DFT results

β-WB [Cmcm]
functional: PBEsol
average volume per atom: 10 Å³ per atom
expt.: WB (I41/amd): volume 10.27 Å³/atom (diffraction)

In5PAs2Sb2 [I-4m2], (100) facet, 4.4 Å thick
functional: r2SCAN
electron affinity: 3.8 eV

uranium copper arsenide (UCuAs2) [P4/nmm], (100) facet, 7.8 Å thick
functional: HSE06
net magnetization: 0.5 μB per atom

silver chromium tantalum sulfide (Ag2Cr3TaS8) [R-3m], neutral Ag-on-S antisite (next to 1 Ag, 2 Cr and 1 Ta), periodic cell with 28 atoms
functional: HSE06
cell spin magnetic moment: 17 μB
maximum atom-resolved spin moment: 2.965 μB

Ba4CaTa3O12 [Im-3m]
functional: PBEsol
E_form: -3.1 eV per atom

CdBr2 [R-3m]
functional: rVV10
CBM effective mass: 0.24 mₑ

MgLaPt4Al2 [R-3m], Si substituting for Al, 1 in 8
functional: TM
DOS within ~0.4 eV of E_F: 0.381 states/eV per atom

Cu2ZrSTe2 [C2/m]
functional: MS0
hole effective mass (harmonic mean over directions): 0.324 mₑ

zirconium nickel silicide (Zr6NiSi5) [C2/m], close dopant pair
functional: r2SCAN
DOS within ~0.4 eV of E_F: 0.547 states/eV per atom

ordered Ga0.75Al0.25N [Cm]
functional: r2SCAN
E_form: -0.9 eV per atom

CrS2 [P-3m1]
functional: vdW-DF-cx
DOS within ~0.4 eV of E_F: 0.879 states/eV per atom

In5NP4 [I-4], neutral N-on-P antisite, periodic cell with 30 atoms
functional: N12
calculated ε(lowest unoccupied) − ε(highest occupied): 0.030 eV

KTlLiRhF6 [F-43m]
functional: PBEsol
crystallographic density D_x: 5.787 g/cc
mean nearest-neighbour distance: 2.173 Å
a-axis lattice constant: 8.125 Å
average distance from Tl to its 12 nearest neighbors: 2.873 Å
average distance from K to its 12 nearest neighbors: 2.873 Å

AlB2-type CrB2 [P6/mmm], P substituting for B, 6.25% P
functional: HISS
DOS within ~0.4 eV of E_F: 0.167 states/eV per atom
spin polarisation near the Fermi level: 14.36 %
cell spin magnetic moment: 20.74 μB
maximum atom-resolved spin moment: 2.738 μB

francium chromium selenide (FrCrSe2) [R-3m], (11-20) facet, 7.7 Å thick
functional: PBEsol
VBM depth below vacuum: 2.9 eV

scandium silver chromium oxide (ScAgCr2O8) [I-4m2], neutral Cr vacancy (site 1 of 2), periodic cell with 36 atoms
functional: r2SCAN
mean outward NN displacement Δr around the defect: -0.108 Å
largest displacement magnitude among host-lattice atoms: 1.056 Å

Mn2IrAl [F-43m]
functional: PBEsol
remark: doubtful
lowest zone-center optical phonon frequency (negative if imaginary): 224.7 cm-1

ordered ZnSe0.75Te0.25 [Pmm2]
functional: PBE0
calculated widest gap in the density of states around E_F: 2.829 eV
calculated ε(lowest unoccupied) − ε(highest occupied): 2.829 eV

Co2Ni3 [I4/mmm], (110) surface, 6.9 Å film
functional: HSE06
remark: doubtful: the cells may be in different spin or electronic states, so their differences needn't come from the stated change
DOS within ~0.2 eV of E_F: 0.140 states/eV per atom
spin polarisation near the Fermi level: 31.78 %

niobium vanadium manganese selenide (NbVMnSe4) [P1], As at the Se position (next to 1 Mn, 1 Nb and 2 V), site fraction 1/16
functional: PBEsol
DOS within ~0.4 eV of E_F: 0.589 states/eV per atom
spin polarisation near the Fermi level: -2.32 %
cell spin magnetic moment: 0.629 μB
maximum atom-resolved spin moment: 3.592 μB

Y-Zr-Ru compound YZr4Ru5 [P4/mmm], (110) facet, 9.2 Å thick
functional: vdW-DF2
workfunction: 3.7 eV

SrZrAs2O8 [C2/m]
functional: PBEsol
CBM effective mass: 0.90 mₑ

niobium silicide (Nb3Si2) [P4/mbm], (100) facet, 13.4 Å thick
functional: r²SCAN+SOC
DOS within ~0.2 eV of E_F: 0.610 states/eV per atom

Y3Zr2N4 [P-3m1], neutral N vacancy (site 2 of 2), 36-atom cell
functional: r2SCAN
DOS within ~0.4 eV of E_F: 0.394 states/eV per atom

MgRh6SiAs3 [P-6m2], neutral Si-on-As antisite, 33 atoms per supercell, pure elements as reference
functional: SG4
remark: doubtful: it includes the strain energy of another functional's geometry
defect formation enthalpy ΔH_f: -0.7 eV

TiSbSe4, neutral Sb vacancy in a sheet, periodic cell with 36 atoms
functional: PBEsol
workfunction: 5.6 eV

Ra2PdO3 [Immm], (100) surface, 7.9 Å film
functional: PBEsol
surface energy per unit area: 0.9 J m-2

Sc5Sb4Bi [Immm], neutral Sc vacancy (site 1 of 3), 30-atom cell, from the pure elements
functional: PBEsol
defect formation enthalpy ΔH_f: 3.5 eV

FrRb2Br3 [P-3m1], (10-10) surface, 17.1 Å film
functional: SG4
calculated E_g (direct): 3.014 eV

Mg-Mn-Au compound MgMnAu2 [P4/mmm], (110) facet, 4.5 Å thick
functional: mBEEF
workfunction: 4.1 eV

Cs2TaF2Br4 [C2/m], neutral F vacancy, periodic cell with 36 atoms
functional: HSE06
DOS within ~0.4 eV of E_F: 0.297 states/eV per atom

In3P2As [C2]
functional: evGW0@r²SCAN
calculated energy gap: 1.0 eV